Calculated properties

compound, space group, system, method, result, observed
orthorhombic LiFeF4, Immm, -, r2SCAN+U, average volume per atom 12.7 Å^3/atom, -
Ca3WO6, R-3, -, r2SCAN meta-GGA, average volume per atom 13.9 Å^3/atom, Ca3WO6 (P21/c): volume 12.91 Å³/atom (diffraction)
tetragonal Ti2Mn4Pd3, P4/nmm, -, r2SCAN meta-GGA, magnetic moment per atom 0.00 Bohr magnetons per atom, -
tetragonal SrCuF4, I4/mcm, -, HSE06 hybrid DFT, highest magnetic moment on any atom 0.81 Bohr magnetons; saturation magnetic polarisation J_s 0.00 T; magnetic energy difference ΔE = E_other − E_FM (lowest-energy other order) 0.0 meV per magnetic atom, -
tetragonal Na4OI2, I4/mmm, -, r2SCAN+rVV10, bulk modulus B 26 GPa, bulk modulus 52 GPa (tetragonal)
rhombohedral Ba3UO6, R-3, -, DFT (PBE), calculated energy gap 2.33 eV, -
monoclinic KMn5O10, C2/m, -, r2SCAN+U, average volume per atom 14.8 Å^3/atom, -
rhombohedral Ca2La2N3I, R-3m, no spin, HSE06 hybrid DFT, calculated energy gap 1.71 eV, -
tetragonal CrHfTaO6, P4_2nm, -, DFT (PBE), E_form -2.78 eV/atom, -
rhombohedral Tl3SbS3, R3m, -, r2SCAN+rVV10, decomposition energy ΔE_d (compound minus competing phases) -8 meV/atom, -
trigonal Mg6Sn2Ge, P-3m1, -, r2SCAN meta-GGA, bulk modulus B 49 GPa, -
SiBO3F, R3, -, r2SCAN meta-GGA, ρ 1.04 g/cc; atomisation energy per atom 6.25 eV/atom, -
hexagonal YNi2Ga3, P6/mmm, -, r2SCAN meta-GGA, ρ 7.44 g/cc; decomposition energy ΔE_d (compound minus competing phases) 7 meV/atom; atomisation energy per atom 4.26 eV/atom; DOS(E_F) 0.38 per eV per atom, -
tetragonal LuCoC, P4_2/mmc, -, r2SCAN meta-GGA, E_form -0.39 eV/atom, -
orthorhombic Rb3AlP2, Ibam, -, HSE06 hybrid DFT, calculated minimum direct band gap 1.20 eV, -
TlGdMg2O5, Cmcm, -, r2SCAN meta-GGA, E_form -2.48 eV/atom, -
tetragonal CuAuIn2Te4, P-42_1m, -, r2SCAN+rVV10, average volume per atom 31.2 Å^3/atom, -
monoclinic Ca7Zr3Sb2O18, P2_1/c, -, r2SCAN meta-GGA, average volume per atom 12.8 Å^3/atom, -
FeIr4Al3, I41/amd, -, r2SCAN meta-GGA, E_form -0.82 eV/atom, -
orthorhombic RhO(OH), Pmn2_1, -, r2SCAN+rVV10, E_form -1.06 eV/atom, -
monoclinic CsKBe2O3, C2/m, -, HSE06 hybrid DFT, calculated minimum direct band gap 3.51 eV, -
YFeF6, R-3, -, r2SCAN+U, highest magnetic moment on any atom 4.12 Bohr magnetons; saturation magnetic polarisation J_s 0.00 T; magnetic energy difference ΔE = E_other − E_FM (lowest-energy other order) -2 meV per magnetic atom, -
rhombohedral Cs4Ge3Br12, R-3m, -, r2SCAN+rVV10, E_form -1.28 eV/atom, -
cubic MnCoP, F-43m, -, r2SCAN meta-GGA, average volume per atom 12.8 Å^3/atom, MnCoP (Pnma): volume 11.63 Å³/atom (diffraction)